When Ruddlesden-Popper barium orthostannate [#139] (-1.2% isotropic strain within the (001) plane) is calculated with vdW-DF-C09, the theoretical smallest direct gap is 2.737 eV.
We ran PBE on Sc₂GaN₃ [#139] and found that its theoretical smallest direct gap is 0.494 eV.
We ran GW (G0W0@PBE) on InScN₂ [#115] and found that its theoretical smallest direct gap is 2.721 eV.
When HfGeTi₂O₈ [#89] is calculated with HSE06, the theoretical smallest direct gap is 1.688 eV.
We ran rSCAN on a sheet of ZrSSe (on the lattice of PtSSe) and found that its theoretical smallest direct gap is 1.462 eV.
When Sc₄In₃N₇ [#166] (R-3m-ordered, unlike-pair fraction 29%) is calculated with WC, the theoretical smallest direct gap is 1.588 eV.
When TeSe [#1] (P1-ordered, unlike-pair fraction 67%) is calculated with PBE (remark: doubtful: the gap is so narrow that the bands may be crossed or inverted), the theoretical smallest direct gap is 0.150 eV. Experimentally, Se0.5Te0.5 (alloy, P3121) has an optical gap of 0.75 eV (approximate, nominal composition, optical absorption).
When boron oxide-I is calculated with HSE06@PBE, the theoretical smallest direct gap is 8.797 eV.
When SrTiO₃ (strontium titanate) [#99] is calculated with GW (G0W0@PBE), the theoretical smallest direct gap is 3.859 eV. Measurements on SrTiO3 (cubic perovskite, Pm-3m) find a smallest direct gap of 3.77 eV (single crystal, 300 K, spectroscopic ellipsometry).
We ran PBE on rock-salt barium selenide and found that its theoretical smallest direct gap is 2.202 eV. In the lab, it shows a smallest direct gap of 3.66 eV (NaCl structure, 2 K, at X).
We ran PBE on LuSc₃Ga₂Al₂O₁₂ [#146] (ε_[0001] = -1.2%, uniaxial) and found that its theoretical smallest direct gap is 4.416 eV.
When cubic silver oxide [#224] is calculated with revPBE+D3(BJ) (remark: doubtful: the gap is so narrow that the bands may be crossed or inverted), the theoretical smallest direct gap is 0.089 eV. When Ag2O (Pn-3m) is measured, the band gap is 1.2 eV (approximate value).
When orthorhombic InS [Pnnm] (at 2 GPa) is calculated with PBE0@PBE, the theoretical smallest direct gap is 2.642 eV. Experiment gives InS (Pnnm) at ambient pressure a smallest direct gap of 2.44 eV (single crystal, 300 K, optical measurements).
We ran r2SCAN+D3(BJ) on Cs₂RbI₃ [#139] and found that its theoretical smallest direct gap is 4.544 eV.
When Al₂PSb [#156] is calculated with HSE03, the theoretical smallest direct gap is 0.687 eV.
We ran HSE06 on LiScTe₄ [#14] (under +2.25% shear between [010] and [001]) and found that its theoretical smallest direct gap is 0.819 eV.